First-principles data

According to DFT-PBE, LiAuS2 [Cm] has a cell volume per atom of 22 Å³/atom.
According to DFT (r2SCAN), LuMn₃BeSi [P6̄m2, hexagonal] has a cell volume per atom of 15 Å³/atom.
According to DFT (r2SCAN), Y₂O₂(CN₂) [P6₃/mmc, hexagonal] has a cell volume per atom of 14 Å³/atom.
According to DFT (r2SCAN), YNiGa₂ [Cmcm, orthorhombic] has a cell volume per atom of 17 Å³/atom. Measurements on it find a volume of 17.18 Å³/atom (diffraction).